First-principles data

Q: What does r²SCAN+rVV10 give for TiBr3 (P63/mcm)?
A: The average volume per atom is 28.5 Å3/atom.
Experimentally, TiBr3 (R-3) has a volume of 28.21 Å³/atom (diffraction).